Within PBE+D3(BJ), a sheet of ScSb3SeTe5 [Cm] (2 layers) (remark: doubtful) is found to have an ionisation energy of 4.42 eV.

Within r²SCAN, trigonal In2GaPAs2(11-20) surface [P3m1, No. 156] (4.2 Å thick) is found to have an ionisation energy of 5.52 eV.

A (10-10) slab of zincite (ZnO) (5.6 Å thick) was studied in LDA, where its ionisation energy equals 6.32 eV. In experiments on it, the ionisation energy is 7.82 eV ((10-10) face).

Within HSE06@PBE, trigonal Na2PdC2(11-20) surface [P-3m1, No. 164] (6.7 Å thick) is found to have an ionisation energy of 4.84 eV.

Within PBE, the (100) surface of SrCaTi2O6 [I-42m] (5.5 Å film) is found to have an ionisation energy of 5.58 eV.

Within PBEsol, trigonal AlGa2As3(11-20) surface [P3m1, No. 156] (6.0 Å thick) is found to have an ionisation energy of 5.15 eV.

A sheet of Ge5SiAsP5 was studied in PBE+D3(BJ) (remark: doubtful), where its ionisation energy equals 5.79 eV.

Within revPBE+D3(BJ), hexagonal K3P(0001) surface [P63/mmc, No. 194] (15.2 Å thick) is found to have an ionisation energy of 1.94 eV.